Calculated properties

At the r2SCAN meta-GGA level, FeGaMn [P6_3/mmc, #194] shows an atomic volume of 13.3 Å³/atom.

According to r2SCAN meta-GGA, Sc2MoFe3 [R-3m] has an atomic volume of 15.4 Å³/atom.

At the r²SCAN+rVV10 level, O7RuSi2 [P-1, #2] shows an atomic volume of 13.0 Å³/atom.

At the r²SCAN+rVV10 level, Bi2S5Si [P2_1, #4] shows an atomic volume of 25.9 Å³/atom.

According to HSE06 hybrid DFT, alpha-manganese(III) oxide [Pbca, #61] has an atomic volume of 10.4 Å³/atom. Measurements on Mn2O3 (Pbca) find a volume of 10.43 Å³/atom (diffraction).

According to r2SCAN meta-GGA, Cu3O5Zr [P2_1/c, #14] has an atomic volume of 11.1 Å³/atom.

At the r2SCAN meta-GGA level, Ca3O5Ru [P2_1/c, #14] shows an atomic volume of 13.4 Å³/atom.

According to r2SCAN meta-GGA, NiZn2Al [P21/m] has an atomic volume of 13.6 Å³/atom.